DFT results

With r2SCAN+rVV10, we obtain for a top Si atom (originally bonded to 4 O) carrying 2 CF3COO (the surface has 2 H on its O atoms) on amorphous SiO$_2$ bearing 1.4 free OH groups per nm² (1.45 nm^2 surface supercell) (remark: another bridge of the slab opens too; one patch of a glass that a learned potential made; the site is in a strained three-membered ring; the surface is metastable, as it has a lower form) a Bader charge of the Si atom of 3.34 e, a Σq_Bader over the ligands of -1.70 e, a distance the Si atom is displaced outwards of 1.20 Å, a minimum bond length of the Si atom to the surface of 1.60 Å and a number of surface bonds retained by the Si atom of 2.
Calculations on interstitial Pt in α-Si3N4 (space group P31c) with DFT-HSE06 (remark: a lower state may be missing; spin-orbit coupling matters here, and is left out; less sure for a partly filled d or f shell; a charge may not be stable; the carriers may be the host's own; the host's gap may be too narrow; this method missed its lab check) yield a (2−/4−) defect level above the top of the valence band of 5.92 eV and a (2−/4−) defect level below the bottom of the conduction band of 0.21 eV.
With harmonic transition-state theory on rev-vdW-DF2, we obtain for CH$_2$NH$_2$(ads) → CH$_2$NH(ads) + H(ads) on the Ir(111) surface (remark: this method missed its lab check on barriers) a log10 of the rate constant of the forward reaction in s⁻¹ at 200 °C of 1.9, a log10 of the rate constant of the forward reaction in s⁻¹ at 300 °C of 3.9, a log10 of the rate constant of the forward reaction in s⁻¹ at 400 °C of 5.3 and a common logarithm of the rate constant of the back reaction in s⁻¹ per site, at 300 °C and unit coverages of 4.1.
With ωB97M-V/SMD//B3LYP-D4, we obtain for the aqueous cleavage of the Si-C bond of SiF-CH2 at a corner of the cage Si4(CH2)6, whose other corners bear H (a cluster model of SiC) by HF (associative pathway, 3 additional explicit waters, etchant concentration 1 mol/L) (remark: this method missed its lab check; in ωB97M-V/SMD it lies below a neighboring minimum, so is no barrier from that side; a structure keeps a stray imaginary mode) a ΔG‡(TS1) relative to separated reactants (Si–F formation + 2 H transfers, 25 °C) of 126.4 kJ mol⁻¹.
With r2SCAN-D4//PBE0-D3(BJ), we obtain for the gas-phase reaction [Ca(OEt)2]2 → 2 Ca(OEt)2 (remark: not checked against measurements) a dissociation enthalpy at 298 K of 238.7 kJ mol⁻¹.
With RPBE//r2SCAN+rVV10, we obtain for the reaction Ru(dmbd)(CO)3 → Ru(CO)3* + dmbd* (Ru(dmbd)(CO)3 = tricarbonyl(2,3-dimethylbutadiene)ruthenium) on clean (100)-oriented TiN surface (simulation cell cross-section 1.16 nm²) (remark: not checked against measurements) a ΔE$_r$ for forming the adsorbed products from the non-interacting reactants of 0.15 eV.
Calculations on the (Va$_\text{Zn}$–Al$_\text{Zn}$) defect complex in wurtzite zinc oxide (lowest-energy configuration for each charge state) with DFT-HSE06 (remark: not checked against measurements) yield a relaxation volume in charge state +1 with the Fermi level at the valence band maximum of 2.0 Å³, a charge-state +1 relaxation volume, Fermi level pinned to the conduction band edge of 4.6 Å³, a dE_f/dε_∥ ((001) biaxial strain, tension positive, charge state +1, E$_F$ = E$_{VBM}$) of -3 meV/%, a strain derivative of the defect formation energy for uniaxial stress along [100] (tensile strain positive), charge state +1, E$_F$ at the VBM, minimum over defect orientations of -8 meV/% and a formation energy change per unit tensile strain under [100] uniaxial stress, highest value over orientations, q = +1, E$_F$ at the valence band maximum of 3 meV/%.
With rev-vdW-DF2, we obtain for a layer of atomic H on the Al-terminated RuAl(100) surface (H areal density 9.8 atoms nm⁻²) (remark: this method missed its lab check on pure metals) a mean adsorption energy per H atom (H taken from gaseous ½ H2, negative if exothermic) of -0.16 eV.
With r2SCAN on r2SCAN+rVV10 geometries, we obtain for a surface Co atom (bonded to H and 9 Co; level with the adsorbate-free surface's top heavy atom; one of 3 alike) beside reacted HCl (split into Cl (on Co) and H (on Co)) on clean Co(0001) surface (coverage = 1.19/nm2) (remark: other products may be lower) a net Bader charge of the cobalt atom in the ground state of 0.06 e, an atoms-in-molecules (AIM) charge on Co with the core vacancy present and its charge counted of -0.05 e, a site-resolved Co spin moment in the electronic ground state of 1.78 Bohr magnetons and a local spin moment of Co in the presence of the core hole of 0.47 Bohr magnetons.
Calculations on the (001) surface of molybdenum disilicide (space group I4/mmm) (outer planes as cut: Si/Si/Mo/Si at depths of 0.0/1.3/2.6/3.9 Å, axes: 3.2 × 3.2 × 7.9 Å) with optB88-vdW//rev-vdW-DF2 (remark: not checked against measurements) yield a surface formation energy (at mid-range chemical potentials) of 2.92 J/m^2.
With PBE0-D3(BJ)//ωB97X-D3(BJ), we obtain for the gas-phase dissociation ZrI4 → ZrI3 + I (remark: not checked against measurements) a bond dissociation energy D_0 of 3.42 eV.
With DD-RSH-CAM, we obtain for Cu on In's site in zinc-blende InSb (space group F-43m) (remark: this charge state isn't settled) a r$_{min}$(Cu–Sb), charge state q = 0 of 2.55 Å, an off-center displacement of Cu (charge state 0) of 0.07 Å, a r$_{min}$(Cu–Sb), charge state q = -1 of 2.56 Å, an off-center displacement of Cu (charge state -1) of 0.07 Å, a r$_{min}$(Cu–Sb), charge state q = -2 of 2.57 Å and an off-center displacement of Cu (charge state -2) of 0.08 Å.
Calculations on an O atom (bonded to 2 Ga and 2 Zn; 3.00 Å from the defect) at an O vacancy holding one H (charge +1; as H on metal; the missing O was bonded to 1 In and 2 Zn; nearest metals Zn at 1.9 Å, In at 2.1 Å, Zn at 2.4 Å, Zn at 3.0 Å and Zn at 3.0 Å) in amorphous In-Ga-Zn oxide (In:Ga:Zn = 1:3:6) with HSE06 on r2SCAN geometries (remark: such values missed their lab check; a learned potential made the glass) yield a NQCC C_Q for ¹⁷O of -2.07 MHz.
With B3LYP-D4/C-PCM with no outer waters, we obtain for aqueous-phase [WO$_3$(OH)]− (tetrahedral geometry, singlet state) a W–O$_{oxo}$ distance of 1.764 Å and a d(W–OH) of 1.920 Å.
Experimentally, PdF3 (R-3) has an ordered moment of 1.75 μB (powder, for Pd, neutron diffraction). Calculations on palladium trifluoride (space group R$\bar{3}$c) with optB88-vdW//rev-vdW-DF2 (remark: open d shells are described poorly without a U; only collinear orders in a small cell were searched) yield a total magnetization per formula unit of 0.73 Bohr magnetons and a maximum local magnetic moment of 0.51 Bohr magnetons.
With DFT-HSE06, we obtain for N$_\text{Ge}$ in diamond-cubic germanium (lowest-energy configuration for each charge state) a relaxation volume in charge state -1 with the Fermi level at the valence band maximum of -20.0 Å³, a charge-state -1 relaxation volume, Fermi level pinned to the conduction band edge of -28.2 Å³, a dE_f/dε_∥ ((001) biaxial strain, tension positive, charge state -1, E$_F$ = E$_{VBM}$) of 117 meV/%, a strain derivative of the defect formation energy for uniaxial stress along [110] (tensile strain positive), charge state -1, E$_F$ at the VBM, minimum over defect orientations of -9 meV/% and a formation energy change per unit tensile strain under [110] uniaxial stress, highest value over orientations, q = -1, E$_F$ at the valence band maximum of 124 meV/%.
With rev-vdW-DF2, we obtain for the reaction Ru(cyclo[CCHCHCHCHCH])(tmm)* → Ru(tmm)* + cyclo[CCHCHCHCHCH]* on Ru(0001) (tmm: trimethylenemethane) a ruthenium-carbon distance in the activated complex (bond being broken) of 2.83 Å, a ν$_{imag}$ of the transition state (magnitude, slab frozen) of 43 cm-1, a net adsorbate charge at the transition state from Bader analysis of -1.01 e and a zero-point energy correction to the forward activation energy of -0.01 eV.
With PBEsol on rescaled r2SCAN geometries, we obtain for F$_\text{i}$ in rhodium metal (space group Fm$\bar{3}$m) (preferred site, F with 4 Rh nearest neighbors, HF as F source and H$_2$ as by-product) (remark: not checked against measurements) an energy of solution ΔE$_{sol}$ (ZPE not included) of 5.86 eV and a solution energy including r2SCAN zero-point energy of 5.84 eV.
With harmonic transition-state theory on r2SCAN+rVV10//rev-vdW-DF2, we obtain for the reaction cyclo[CH2CH2CH2CHCH2CH2CHCH]* → cod* + H* on Si-terminated PtSi(011) (axes b < a < c) (cod: 1,5-cyclooctadiene) (remark: the same calculation in rev-vdW-DF2 missed its lab check on barriers) a log10 of the rate constant of the forward reaction in s⁻¹ at 200 °C of -6.5, a log10 of the rate constant of the forward reaction in s⁻¹ at 300 °C of -3.0, a log10 of the rate constant of the forward reaction in s⁻¹ at 400 °C of -0.6 and a common logarithm of the rate constant of the back reaction in s⁻¹ per site, at 300 °C and unit coverages of -3.6.
With r2SCAN+rVV10, we obtain for tetragonal Hf$_{0.5}$Zr$_{0.5}$O$_2$ (P42/nmc) whose cation sites are 6.25% La and 6.25% Al and whose O sites are 3.12% vacant for charge compensation (stress-free, Hf$_{14}$Zr$_{14}$La$_2$Al$_2$O$_{62}$ SQS supercell, one configuration) (remark: the tetragonal cell is distorted, and is tetragonal only on average) an Al effective coordination number of 4.0, a mean bond length around Al of 1.805 Å, an O effective coordination number of 3.1 and a mean bond length around O of 2.108 Å.
With ωB97M(2) with measured sublimation enthalpies, we obtain for the reaction Mo(CH2CHCH2)Cp(CO)2(g) + 1/3 CH3OH(g) → Mo(s) + 8/3 CH2CCH2(g) + 1/3 HCHO(g) + 2 CO(g) (remark: the same calculation in ωB97M-V missed its lab check) a heat of reaction at 298 K (ΔH) of 5.16 eV.
With TASK on r2SCAN+rVV10 geometries, we obtain for V-doped 2H-WS$_2$ (P63/mmc) with 2% of W sites substituted (3.7×10²⁰ cm⁻³) (layered bulk crystal, periodic neutral dopants, pristine r2SCAN+rVV10 cell, no SOC) (remark: not checked against measurements) a no. of itinerant holes per dopant atom of 1.
Calculations on InP (F-43m) at a substitutional Be doping level of 7.3×10²⁰ cm⁻³ (In-site dopant fraction x = 3.7%) (periodically repeated neutral impurity, at the pure host's r2SCAN+rVV10 lattice constants, SOC not included) with DFT-r2SCAN (remark: not checked against measurements) yield a Fermi velocity relative to that of the undoped band, corrected for supercell zone folding of 0.97, a band-unfolding weight on the Fermi surface of 98 %, a Be character of the band at the Fermi surface of 0.5 % and a pre-doping band weight on the replaced atom at E$_F$ of 1.0 %.
Calculations on an unsupported (001) thin film of brookite-phase TiO$_2$ with 2 cation layers (clean slab, indexed to a 9.2 × 5.4 × 5.1 Å bulk cell) with HSE06 on r2SCAN+rVV10 geometries (remark: not checked against measurements; the film left that phase as it relaxed, and what it became depends on the search; the k-mesh can miss a band edge) yield an ionization energy averaged over both surfaces of 9.48 eV, an electron affinity referenced to the mean vacuum level of the two surfaces of 3.99 eV and a theoretical energy gap (counting any surface states) of 5.49 eV.